Formula	Functional	V/N [Å³ per atom]	observed
alpha-KHF2	r²SCAN0	13.1	volume = 13.68 Å³/atom (diffraction)